{"formula": "CaFeV(P2O7)2", "sg": "P1, No. 1", "xc": "hybrid DFT (HSE06)", "sizes of the largest moments within atomic spheres (Fe) [μB]": 4.09, "sizes of the largest moments within atomic spheres (V) [μB]": 1.54}
{"formula": "KCu2H3S2O10", "sg": "C2/m, No. 12", "xc": "hybrid DFT (HSE06)", "sizes of the largest moments within atomic spheres (Cu) [μB]": 0.79}
{"formula": "LiFeGe2O6", "sg": "C2/c", "xc": "hybrid DFT (HSE06)", "sizes of the largest moments within atomic spheres (Fe) [μB]": 4.02, "sizes of the largest moments within atomic spheres (O) [μB]": 0.11, "measured": "LiFeGe2O6 (P21/c): ordered moment = 4.48 μB (for Fe, at 1.5 K, by neutron diffraction)"}
{"formula": "Mn2Ge3O8", "sg": "C2/m, No. 12", "xc": "hybrid DFT (HSE06)", "sizes of the largest moments within atomic spheres (Mn) [μB]": 4.21}
{"formula": "Mg2MoO4", "sg": "P4122, No. 91", "xc": "hybrid DFT (HSE06)", "sizes of the largest moments within atomic spheres (Mo) [μB]": 1.04}
{"formula": "Li4MnOF5", "sg": "C2/m, No. 12", "xc": "hybrid DFT (HSE06)", "sizes of the largest moments within atomic spheres (Mn) [μB]": 3.24}
{"formula": "CaCrGe2O6", "sg": "P21/c, No. 14", "xc": "hybrid DFT (HSE06)", "sizes of the largest moments within atomic spheres (Cr) [μB]": 3.08}
{"formula": "Ag6MnF12", "sg": "R-3", "xc": "hybrid DFT (HSE06)", "sizes of the largest moments within atomic spheres (Mn) [μB]": 2.62, "sizes of the largest moments within atomic spheres (Ag) [μB]": 0.23}